{"compound": "tetragonal Ga2FeWGe2", "space_group": "P-4m2", "method": "AM05", "magnetic moment per atom [Bohr magnetons per atom]": 0.38}
{"compound": "TiHf2NbO8", "space_group": "C2/m", "method": "PBEsol+U", "magnetic moment per atom [Bohr magnetons per atom]": 0.08}
{"compound": "β-iron monoboride", "space_group": "Pnma", "system": "(010) surface, thickness t = 7.4 Å", "method": "DFT (PBEsol)", "magnetic moment per atom [Bohr magnetons per atom]": 0.59}
{"compound": "B2 FeRh", "space_group": "Pm-3m", "system": "(110) surface, 6.3 Å film", "method": "RPBE", "magnetic moment per atom [Bohr magnetons per atom]": 2.13}
{"compound": "cubic CoS2 (cobalt disulfide)", "space_group": "Pa-3", "observed": "saturation moment per atom 0.3167 μB (cubic pyrite, single crystal, 2 K, SQUID magnetometry)", "method": "DFT (PBE)", "magnetic moment per atom [Bohr magnetons per atom]": 0.30}
{"compound": "tetragonal NiMnCoFe", "space_group": "P4mm", "system": "(110) surface, thickness t = 4.1 Å", "method": "DFT (PBE)", "magnetic moment per atom [Bohr magnetons per atom]": 2.25}
{"compound": "cubic Pb2NiWO6 (lead nickel tungstate)", "space_group": "Fm-3m", "method": "DFT (PBEsol)", "magnetic moment per atom [Bohr magnetons per atom]": 0.20}
{"compound": "siderite (FeCO3)", "space_group": "R-3c", "method": "DFT (PBE)", "magnetic moment per atom [Bohr magnetons per atom]": 0.80}
{"compound": "orthorhombic Ni2Pt", "space_group": "Immm", "system": "(001) surface, thickness t = 11.6 Å", "method": "DFT (PBE)", "magnetic moment per atom [Bohr magnetons per atom]": 0.59}
{"compound": "orthorhombic TiCrAgS4", "space_group": "Imma", "method": "DFT (PBEsol)", "magnetic moment per atom [Bohr magnetons per atom]": 0.43}
{"compound": "hexagonal SnFe3", "space_group": "P63/mmc", "observed": "saturation moment per atom 1.7 μB (single crystal, 2 K, SQUID magnetometry)", "method": "DFT (PBEsol)", "magnetic moment per atom [Bohr magnetons per atom]": 1.64}
{"compound": "rhombohedral CrNaSe2", "space_group": "R-3m", "observed": "saturation moment per atom 0.75 μB (single crystal, in a saturating field, 2 K, SQUID magnetometry)", "method": "DFT-LDA", "magnetic moment per atom [Bohr magnetons per atom]": 0.75}